Computed values

| Crystal | Symmetry | System | experiment | Method | Remark | Result |
|---|---|---|---|---|---|---|
| double perovskite CaHe<sub>2</sub>ZrF<sub>6</sub> | - | - | - | PET-MAD-S 1.6+D3(BJ) (machine-learned potential) | - | polycrystalline longitudinal sound velocity 5.267 km/s; transverse sound velocity v<sub>t</sub> of the polycrystalline aggregate 2.366 km/s; Debye characteristic temperature from elastic data 317.0 K |
| Cu<sub>6</sub>PdPt<sub>5</sub> | P2/m | (001) face, 6.5 Å film | - | DFT-HSE06 | doubtful: it includes the strain energy of another functional's geometry | surface energy γ 1.44 J m-2 |
| TaKO<sub>3</sub> | C2/m | zirconium substitutional on tantalum (Zr<sub>Ta</sub>), 1 in 6 | - | optB88-vdW | - | net μ<sub>spin</sub> per cell 1 μ_B; largest atomic spin magnetic moment 0.480 μ_B |
| Ni<sub>2</sub>RhSc<sub>3</sub> | P4/mmm | - | - | DFT-PBEsol | - | volume 15.6 Å^3/atom |
| beta-cristobalite SiO<sub>2</sub> | I-42d | iridium substitutional on silicon (Ir<sub>Si</sub>), 12.5% Ir | - | DFT-HSE06 | - | cell length a 4.992 Å; c-axis length 7.750 Å; average of the 4 shortest interatomic distances from the doping site 1.887 Å; relative change in volume per atom 4.725 % |
| Zn<sub>3</sub>AuSc<sub>4</sub> | P4/mmm | magnesium substitutional on zinc (Mg<sub>Zn</sub>) (site 3 of 3), 1 in 12 | - | r2SCAN-L | doubtful: it includes the strain energy of another functional's geometry | substitution energy E<sub>sub</sub> 0.71 eV |
| CaGeO<sub>3</sub> wollastonite | P-1 | manganese substitutional on germanium (Mn<sub>Ge</sub>) (site 2 of 3), 1 in 6 | - | DFT-r2SCAN | - | substitution energy E<sub>sub</sub> 0.80 eV |
| AlMoNbC | P6<sub>3</sub>mc | - | - | DFT-HSE06 | - | N(E) within ~0.4 eV of E<sub>F</sub> 0.358 states/eV per atom |
| NiCo<sub>2</sub>PdGe<sub>2</sub> | P3m1 | (11-20) face, 8.0 Å film | - | DFT-PBEsol | - | WF 4.85 eV |
| SnHfS<sub>3</sub>Se | Imm2 | phosphorus substitutional on sulfur (P<sub>S</sub>) (site 1 of 3), 1 in 12 | - | TM | doubtful: it includes the strain energy of another functional's geometry | substitution energy E<sub>sub</sub> 2.58 eV |
| ZnCdCaNAs | P2<sub>1</sub>/m | - | - | DFT-r2SCAN | doubtful: the cells may differ in a second way, such as a distortion that only some of them made, so their differences needn't come from the stated change | crystallographic density D<sub>x</sub> 5.720 g/cm3; nearest-neighbor distance averaged over all atoms 2.235 Å; c-axis length 7.322 Å |
| NiNbZrP | P2<sub>1</sub>/m | (010) face, 5.3 Å film | - | r2SCAN+rVV10 | - | WF 3.73 eV |
| Y<sub>3</sub>Si<sub>4</sub> | Cmcm | neutral vacant silicon site (Va<sub>Si</sub>) (next to 2 Si), 28-atom cell, Si-rich | - | PET-MAD-S 1.6 (machine-learned potential) | - | E<sub>form</sub> 1.90 eV |
| SnSrF<sub>6</sub> | R-3 | indium substitutional on tin (In<sub>Sn</sub>), 1 in 4 | - | DFT-r2SCAN | - | substitution energy E<sub>sub</sub> 4.22 eV |
| AgSr<sub>4</sub> | R-3m | gold substitutional on silver (Au<sub>Ag</sub>), 1 in 7 | - | PET-OMAD-S (machine-learned potential) | - | substitution energy E<sub>sub</sub> -1.26 eV |
| Sn<sub>2</sub>Co<sub>2</sub>Ca | I4/mmm | (101) face, 3.9 Å film | - | DFT-PBEsol | - | N(E) within ~0.2 eV of E<sub>F</sub> 0.941 states/eV per atom; spin polarisation of the electronic states near the Fermi level -39.26 %; largest atomic spin magnetic moment 0.662 μ_B |
| Ir<sub>5</sub>Ru<sub>4</sub> | I4/mmm | (110) face, 11.4 Å film | - | r2SCAN+SOC | - | WF 5.27 eV |
| PdTa<sub>5</sub> | P4/mmm | - | - | PET-OMAD-S (machine-learned potential) | - | B<sub>0</sub> 191 GPa |
| In6P5As | C2 | (100) surface, 12.5 Å film | - | HISS | - | ionization potential 5.80 eV |
| IrRbPoO<sub>6</sub> | P312 | (11-20) face, 5.5 Å film | - | DFT-r2SCAN | - | EA 5.64 eV |
| VAlO<sub>4</sub> | P2/c | magnesium substitutional on aluminum (Mg<sub>Al</sub>), 1 in 4 | - | PBEsol+SOC | - | net μ<sub>spin</sub> per cell 1 μ_B; largest atomic spin magnetic moment 0.364 μ_B; maximum absolute m<sub>orb</sub> over all atomic sites 0.002 μ_B |
| Pt<sub>2</sub>Ta<sub>2</sub>Se<sub>5</sub>Te<sub>3</sub> | P3m1 | - | - | DFT-r2SCAN | - | N(E) within ~0.4 eV of E<sub>F</sub> 0.393 states/eV per atom |
| AuAgCl<sub>4</sub> | - | neutral antisite chlorine on the gold sublattice (Cl<sub>Au</sub>) in a sheet, 36-atom cell | - | DFT-HSE06 | - | calculated maximum bandgap in the neighbourhood of the Fermi energy 2.444 eV; calculated HOMO-LUMO energy gap ΔE<sub>HL</sub> 2.444 eV |
| In<sub>2</sub>SeS | Pmn2<sub>1</sub> | (110) face, 3.8 Å film | - | vdW-DF3-opt1 | doubtful: it includes the strain energy of another functional's geometry | surface energy γ 0.38 J m-2 |
| PtRhScY | P4mm | neutral vacant platinum site (Va<sub>Pt</sub>), 32-atom cell | - | DFT-PBEsol | - | N(E) within ~0.4 eV of E<sub>F</sub> 0.553 states/eV per atom |
| Cu2SnTe3 | Imm2 | (010) surface, 19.3 Å film | - | MS-B86bl | - | WF 4.40 eV |
| Ag<sub>3</sub>AuMg | Cmcm | (110) face, 7.9 Å film | - | MS-PBEl | doubtful: the k-mesh, or the interpolation on it, may be too coarse | WF 3.94 eV |
| MgRbSb | P4/nmm | (100) face, 17.0 Å film | - | HSEsol+SOC | doubtful: it includes the strain energy of another functional's geometry | surface energy γ 0.45 J m-2 |
| Al<sub>3</sub>In<sub>3</sub>P<sub>2</sub>Sb<sub>4</sub> | P1 | neutral vacant phosphorus site (Va<sub>P</sub>) (next to 2 Al and 2 In), 24-atom cell, from the pure elements | - | DFT-r2SCAN | doubtful | E<sub>form</sub> 2.68 eV |
| Hf3Mn2Ag | P4/mmm | (110) surface, 8.8 Å film | - | v2-sregTM | - | magnetic moment per atom 0.32 μB per atom |
| SnSi5C2Ge4 | P3m1 | neutral Ge vacancy (site 3 of 4), 36-atom cell | - | DFT-r2SCAN | - | mean radial displacement of the defect's first coordination shell (positive outward) -0.525 Å; maximum host-atom displacement Δr<sub>max</sub> 0.536 Å |
| Cu<sub>3</sub>PSe<sub>4</sub> | I-42m | molybdenum substitutional on phosphorus (Mo<sub>P</sub>), 1 in 5 | undoped Cu3PSe4 (Pmn21): band gap 1.35 eV (optical band gap) | HISS | - | calculated maximum bandgap in the neighbourhood of the Fermi energy 1.055 eV; calculated HOMO-LUMO energy gap ΔE<sub>HL</sub> 1.055 eV; net μ<sub>spin</sub> per cell 1 μ_B; largest atomic spin magnetic moment 0.908 μ_B |